Computed values

| Crystal | Symmetry | System | Theory | Remark | Result | experiment |
|---|---|---|---|---|---|---|
| 3R-MoS2 | R3m | sheet, 1 layer | PBE+D2 | doubtful: it includes the strain energy of another functional's geometry | formation enthalpy -0.86 eV atom⁻¹ | - |
| ordered Mg0.5Zn0.5O(010) slab | Cm, #8 | 4.9 Å film | LDA | doubtful: it includes the strain energy of another functional's geometry | surface energy 1.48 J/m2 | - |
| ZrHfYLi | P3m1, #156 | Ta-for-Hf substitution (Ta(Hf)), 25% Ta | GGA-PBEsol | - | DOS near EF (about ±0.4 eV) 1.055 states/eV per atom | - |
| SnZnO3(001) slab | C2/m, #12 | 11.8 Å film | GGA-PBEsol | - | surface energy 0.69 J/m2 | - |
| Ga4In3AlO12 | P-3m1, #164 | - | MACE-MPA-0 (machine-learned potential) | - | shear modulus (VRH average) 67.72 GPa; Hill Young's modulus EH 178.7 GPa; highest Gamma-point phonon wavenumber of the calculated cell 630.1 1/cm; Poisson's ratio (Voigt–Reuss–Hill average) 0.319; aggregate compressional wave velocity VP 6.479 km s⁻¹; polycrystalline transverse sound velocity 3.339 km s⁻¹ | - |
| Al2In4As3Sb3 | P3m1, #156 | Sn-for-Sb substitution (Sn(Sb)) (site 3 of 3), 1 in 9 | MACE-MPA-0 (machine-learned potential) | - | substitution energy 0.55 eV | - |
| W2VCN2(010) slab | Amm2, #38 | 8.5 Å film | GGA-PBEsol | - | WF 4.57 eV | - |
| Zn3Mg3S5Se | P3m1, #156 | Sb-for-Zn substitution (Sb(Zn)) (site 1 of 3), 1 in 12 | PBE+rVV10L | doubtful: it includes the strain energy of another functional's geometry | substitution energy 3.22 eV | - |
| ordered AlSe0.5S0.5 | R3m, #160 | - | r²SCAN+D3(BJ) | - | computed Eg^dir 2.864 eV | - |
| B2 MnV(110) slab | - | 9.9 Å film | LDA (VWN) | doubtful: it includes the strain energy of another functional's geometry | surface energy 3.61 J/m2 | - |
| ordered Sc0.5In0.5N | R-3m, #166 | - | GGA-PBEsol | - | computed Eg^dir 2.596 eV | - |
| ZrSSe | P3m1, #156 | two-dimensional structure, 1 layer | HSE06@PBE | - | IP 6.25 eV | - |
| thortveitite-type V2Mn2O7 | - | - | r²SCAN | - | max. atomic spin moment ms 3.975 μ_B | V2Mn2O7 (alpha, triclinic, P-1): ordered moment = 5.19 μB (single crystal, for Mn, 4 K, single-crystal neutron diffraction refinement) |
| MoWS4 | P-6m2 | Sb substituting for Mo, 1 in 4 | PBE+D3(BJ) | - | unit cell dimension a 3.230 Å; lattice parameter c 11.95 Å; mean dopant–neighbour distance over the 6 closest atoms 2.522 Å; ΔV/V (per-atom volumes) 3.766 % | - |
| GaInSSe | R3m, #160 | two-dimensional structure, 1 layer | PBE+D3(BJ) | - | mean NN distance 2.508 Å; separation of the outermost nuclei along the surface normal 5.024 Å; unit cell dimension a 3.817 Å | - |
| rhombohedral Bi | R-3m | (10-11) surface, 14.8 Å film | GGA-PBEsol | - | surface energy 0.36 J/m2 | Bi (phase not stated): mean surface energy = 0.521 J/m² (512 K, in vacuum or argon) |
| Mo3CP2 | R32, #155 | - | r²SCAN+SOC | doubtful: it includes the strain energy of another functional's geometry | formation enthalpy -0.35 eV atom⁻¹ | - |
| ordered SrTe0.75S0.25 | Pm-3m, #221 | - | MACE-MPA-0 (machine-learned potential) | - | K0 37 GPa | - |
| fcc Ru | - | - | GGA-PBE | - | Poisson's ratio (Voigt–Reuss–Hill average) 0.256; aggregate compressional wave velocity VP 6.748 km s⁻¹; polycrystalline transverse sound velocity 3.865 km s⁻¹; elastic Debye temperature θD 530.7 K | Ru (A3, P63/mmc): Debye temperature = 580 K; Ru (hcp, P63/mmc): Poisson's ratio = 0.25 (298 K, annealed), longitudinal speed of sound = 6534 m/s, or 6.534 km/s, transverse speed of sound = 3.74 km/s |
| NaTiWO4 | - | sheet | GGA-PBEsol | doubtful | WF 6.59 eV | - |
| beta-Si3N4 | P63/m | (0001) surface, 4.4 Å film | LDA | - | conduction band minimum below the vacuum level 4.88 eV | Si3N4 (amorphous): electron affinity = 2 eV |
| VTiSi4 | F222, #22 | - | optB86b-vdW | - | DOS near EF (about ±0.2 eV) 0.339 states/eV per atom | - |
| Al2NP | R3m, #160 | - | GGA-PBE | doubtful: it includes the strain energy of another functional's geometry | formation enthalpy -0.67 eV atom⁻¹ | - |
| ε-HfH2(100) slab | I4/mmm, #139 | 5.2 Å film | optB88-vdW | - | DOS near EF (about ±0.2 eV) 0.306 states/eV per atom | - |